Computed values

Calculations on Bi2Ti4O11 (C2/m) (-0.5% uniaxial strain along [010]) with PBEsol yield a volume of 12.1 Å³ per atom. Experiment gives unstrained Bi2Ti4O11 (C2/m) a volume of 12.24 Å³/atom (diffraction).
With r2SCAN, we obtain for monoclinic V₂HfSrO₈ (C2/m, #12) (-1.5% uniaxial strain along [001]) a volume of 15.2 Å³ per atom.
Calculations on CdCl2 (P3m1) with r²SCAN+D3(BJ)-ATM yield a volume of 25.0 Å³ per atom. In experiments on CdCl2 (R-3m), the volume is 24.94 Å³/atom (diffraction).
Calculations on KAu3S2 (P-3m1) with r2SCAN yield a volume of 27.1 Å³ per atom.
Calculations on rhombohedral Pb₂TeCl₂ (R-3m, #166) with vdW-DF3-opt2 yield a volume of 31.9 Å³ per atom.
Calculations on cubic InGaAgLa (F-43m, #216) with PBEsol yield a volume of 22.4 Å³ per atom.
Calculations on CaCdHf2O6 (Imm2) with MS0 yield a volume of 12.7 Å³ per atom.
Calculations on tetragonal Sn₂RuIrCa (I-4m2, #119) with HSE06 yield a volume of 21.7 Å³ per atom.
With PBEsol, we obtain for tetragonal GaRu₂SrAs (I4mm, #107) (remark: doubtful: it relaxed to a cell whose proportions differ from the given one's by over 8%) a volume of 18.8 Å³ per atom.
Calculations on kesterite-type copper magnesium tin sulfide with r2SCAN yield a volume of 20.6 Å³ per atom.
With HSE06, we obtain for MgZn2In2Se6 (P1) a volume of 26.8 Å³ per atom.
With optB86b-vdW, we obtain for L12 Pt₃Ti (Pm-3m, #221) (+1% uniaxial strain along [111]) a volume of 15.2 Å³ per atom. Measurements on unstrained Pt3Ti (Pm-3m) find a volume of 14.80 Å³/atom (diffraction).
Calculations on tetragonal Tl₄GeBi₂S (I-42m, #121) with PBEsol yield a volume of 35.0 Å³ per atom.
With rVV10, we obtain for GeSnS3Te (P3m1) (-1.5% biaxial strain in the (0001) plane) a volume of 23.8 Å³ per atom.
With r²SCAN+rVV10, we obtain for trigonal Ge₅S₂Se₆Te₂ (P3m1, #156) a volume of 23.1 Å³ per atom.
With r²SCAN+SOC, we obtain for orthorhombic Pt₄Sc₂YLaMg₂ (C222, #21) a volume of 21.3 Å³ per atom.